## B2 TiAl (211) surface
r2SCAN results
electron work function: 3.8 eV

## perovskite FeTiO₃
r2SCAN+U results
maximum local magnetic moment: 3.42 μB
saturation magnetization: 0.00 T
FM stabilisation energy against the most favourable competing order: -18 meV per magnetic atom
measured: FeTiO3 (ilmenite, R-3): ordered moment = 4 μB (for Fe)

## 1212-type TlSr₂CaCu₂O₇
r2SCAN results
D_calc: 6.46 g/cc
cohesive energy of the solid: 4.61 eV per atom
density of states at the Fermi level: 0.15 per eV per atom

## CrB-type MnB (111) surface
r2SCAN results
surface energy per unit area: 2.4 J m-2

## rhombohedral BiFeO₃ [R3c, no. 161]
r2SCAN+U results
bulk modulus B: 112 GPa
measured: bulk modulus = 100 GPa (powder, synchrotron XRD in a diamond anvil cell at room temperature)

## Mg₂GeSiN₄ [Pmn2₁, no. 31]
HSE06 results
theoretical band gap Eg: 4.0 eV

## Fe₈Pt [I4/mmm, no. 139]
r2SCAN+DMFT at 600 K with a fixed double counting, paramagnetic results
DMFT gap in the paramagnetic phase: 0.0 eV
largest unscreened (instantaneous) local moment along one axis within DMFT: 2.47 μB
largest long-time local moment (z component, paramagnetic DMFT): 2.02 μB

## CrV₃O₆ [P1, no. 1]
r2SCAN+U results
remark: the magnetic order is undecided
maximum local magnetic moment: 2.38 μB
saturation magnetization: 0.00 T

## Fe₂AuGaTe₄ [I4̄2m, no. 121]
r2SCAN+rVV10 results
enthalpy of formation: -0.1 eV per atom

## orthorhombic MgSiO₃ perovskite (120) surface
r2SCAN+U results
surface energy per unit area: 1.1 J m-2

## HfMnGe [Pnma]
r2SCAN results
maximum local magnetic moment: 3.31 μB
saturation magnetization: 0.00 T
absolute spin polarisation at the Fermi level: 0.00 %
FM stabilisation energy against the most favourable competing order: -34 meV per magnetic atom

## LiBeP [P4/nmm]
r2SCAN results
average volume per atom: 13 Å³/atom
measured: volume = 13.15 Å³/atom (diffraction)

## YMoC₂ (001) surface [Pnma, no. 62]
r2SCAN results
surface energy per unit area: 1.8 J m-2

## CuMn2V3(PO4)6 [P1]
HSE06 results
enthalpy of formation: -2.3 eV per atom

## Cu₂Al₂Se₃S [C2, no. 5]
HSE06 results
theoretical band gap Eg: 2.5 eV

## AcBiSe [I4/mmm, no. 139]
r2SCAN+rVV10 results
D_calc: 9.00 g/cc
energy above the convex hull of competing phases: -82 meV atom⁻¹
cohesive energy of the solid: 4.71 eV per atom
density of states at the Fermi level: 0.08 per eV per atom